MgGa (I41/a): theory against experiment

Volume: expt.: 19.16 Å³/atom (diffraction) | calculated: r²SCAN 18.97 Å³/atom; GGA-PBEsol 18.94 Å³/atom; GGA-PBE 19.7 Å³/atom
Formation energy: expt.: -21.07 kJ/mol, or -0.1092 eV/atom (formation enthalpy, derived from measured fusion and liquid mixing enthalpies, fusion and mixing calorimetry) | calculated: r²SCAN -0.166 eV/atom; GGA-PBE -0.152 eV/atom; GGA-PBEsol -0.167 eV/atom